[r2SCAN+rVV10] CrTa2 (space group P42/mnm): atomic volume = 16.2 A^3/atom
[r2SCAN+rVV10] Br3CaNa (space group R-3): K_0 = 24 GPa
[r2SCAN] Br5CoLa4 (space group C2/m): K_0 = 20 GPa
[PBEsol] β-tantalum (space group P42/mnm): ΔH_f = 0.01 eV/atom
[HSE06] CaO6Sr2W (space group P21/c): computed bandgap energy = 4.65 eV [measured: band gap 3.51 eV (double perovskite, powder, optical gap quoted from earlier work)]
[r2SCAN] Li3TaO4 (lithium orthotantalate) (space group P2/c): self-trapped electron level depth = 2.38 eV, E_ST (electron) = 0.98 eV
[r2SCAN] YSbO4 (space group P-1): K_0 = 160 GPa
[r2SCAN] Pt10Zr7 (space group Cmce): K_0 = 191 GPa